DFT results

HSE06 run on monoclinic V₂GeO₆(100) (space group C2/m, no. 12), slab thickness = 13.8 Å finished: largest spin moment on one atom = 0.854 μB
HSE06 run on spinel MgV₂O₄ (remark: not the ground state) finished: largest spin moment on one atom = 1.863 μB [experiment: ordered moment = 0.47 μB (for V, the component along c, at a low temperature, by neutron diffraction, on a single crystal)]
PBEsol+U run on monoclinic SrAgCrTe₃(010) (space group P2₁/m, no. 11), slab thickness = 8.4 Å finished: largest spin moment on one atom = 3.764 μB
rVV10 run on U3Pd3Sb4 (space group I-43d) finished: largest spin moment on one atom = 1.925 μB